RhPdSi (space group P-62m) by DFT (r2SCAN) → flat-surface solar absorptance 42 %, quasi-static Q_LSPR (−ε_1/ε_2) at 633 nm 0.13, 633 nm reflectivity 53 %, T_vis (daylight, 10 nm thick film) 29 %, absolute reflectance anisotropy between polarizations at 633 nm 4 points, avg. imaginary dielectric constant from band-to-band transitions (800–2500 nm) 34.6
La2MgZrO6 (space group P21/c) by DFT-PBEsol → enthalpy of formation -3.4 eV atom⁻¹
tetragonal BaMg₂PbSn (space group P4/nmm, No. 129) by r²SCAN+rVV10 → magnetization M 0.0 Bohr magnetons per atom
B1 RbF by hybrid DFT (HSE06) → calculated minimum direct band gap 7.78 eV [experiment: band gap = 10.3 eV (rock salt, mostly low-temperature values)]
trigonal AgCdAl₇ (space group P3̄m1, No. 164) by DFT-PBEsol → calculated density 4.50 g/cc, electronic DOS g(E_F) 0.38 per eV per atom
orthorhombic BaLaInTe₃ (space group Imm2, No. 44) by r²SCAN with spin-orbit coupling → r2SCAN Rashba coefficient α_R at the CBM 0.05 eV Å, fraction of the CBM spin texture along a single axis (r2SCAN) 67 %, r2SCAN overall share of conduction-band-edge spins along a single axis 48 %, ΔE_valley (VBM, r2SCAN) 0.000 meV
trigonal NaCrSn₂Se₆ (space group P3̄1m, No. 162) by r²SCAN+rVV10 → magnetization M 0.0 Bohr magnetons per atom
LuNi2Ge2 (space group I4/mmm) by r²SCAN, for the best-conducting or the mean polarisation → energy of the lowest-lying plasmon mode for the most conducting or the mean polarization 17.43 eV
AsTeI (space group P3m1) by evGW0 from PBE → minimum direct band gap (evGW0) 1.39 eV
tetragonal BaPd₂Al₂ (space group P4/nmm, No. 129), wavelength: 532, thickness: 10 by PBEsol, from the optical spectrum → ω_p,intra 4.69 eV
orthorhombic NaZnCo₂O₄ (space group Imma, No. 74) by DFT (r2SCAN) → enthalpy of formation -1.4 eV atom⁻¹
ScMgB (space group P-3m1) by phonons alone in r²SCAN, at 300 K → mean free path of conduction electrons at room temperature with the r2SCAN meta-GGA 8.4 nm
hexagonal Os₅Ir₄C (space group P6̄m2, No. 187) by DFT (r2SCAN) → magnetization M 0.0 Bohr magnetons per atom
hexagonal SrAgPb (space group P6̄m2, No. 187) by r²SCAN with spin-orbit coupling → average spin splitting at the Fermi level (r2SCAN) 117 meV
buetschliite (K₂Ca(CO₃)₂) by DFT (r2SCAN) (remark: without LO-TO splitting) → highest phonon wavenumber at q = 0 (without LO–TO splitting) 1432 1/cm [experiment: highest zone-centre phonon = 1401 cm⁻¹ (Raman spectroscopy)]
orthorhombic BaSiH₂ (space group Pnma, No. 62) by DFT (r2SCAN) → calculated density 3.74 g/cc, E_compound − E_competing phases 58 meV atom⁻¹, cohesion energy 3.26 eV atom⁻¹